Ti2LaKO6 (Amm2), -2% uniaxial strain parallel to [100] | PBEsol (remark: doubtful) | conduction-band effective mass: 0.77 m_0
Ga2ScAlO6 (R3) | PBE | conduction-band effective mass: 0.36 m_0
ordered Hf0.5Zr0.5O2 (P21/m), +1.12% shear deformation between [001] and [010] | PBE | conduction-band effective mass: 0.91 m_0
TiWO5 (Pmc21) | PBEsol (remark: doubtful) | conduction-band effective mass: 1.43 m_0
ZnSn2MgO4 (P4/nmm), at a pressure of 4 GPa | LDA | conduction-band effective mass: 0.60 m_0
ZnMnCdS3 (Imm2) | PBEsol (remark: not the ground state) | conduction-band effective mass: 0.33 m_0
GaAlN2 (P3m1), -1% uniaxial strain along [1-100] | AM05 | conduction-band effective mass: 0.23 m_0
Ga4TeSeS2, nanosheet, +4% equibiaxial in-plane strain | r²SCAN | conduction-band effective mass: 0.20 m_0
hexagonal cadmium sulphide | mBJ | conduction-band effective mass: 0.25 m_0; vs expt.: electron mass = 0.21 m_e (hexagonal)
Sn3TiO8 (I-42m) | PBE | conduction-band effective mass: 0.34 m_0
IGZO (R3m), -2% equibiaxial strain in (0001) | PBEsol | conduction-band effective mass: 0.20 m_0; vs expt.: unstrained InGaZnO4 (R-3m): electron mass = 0.2 m_e (Seebeck coefficient against carrier density)
In3PAs2 (I-4m2) | mBJ | conduction-band effective mass: 0.05 m_0
ZrSi7C8 (P3m1) | r²SCAN | conduction-band effective mass: 0.36 m_0
BaPbZr2O6 (Pmm2), -1.5% uniaxial strain along [001] | LDA | conduction-band effective mass: 0.67 m_0
PZT 50/50 (P4/mmm) | WC (remark: doubtful) | conduction-band effective mass: 0.75 m_0
Al2YLaO6 (I-42m) | PBE | conduction-band effective mass: 0.68 m_0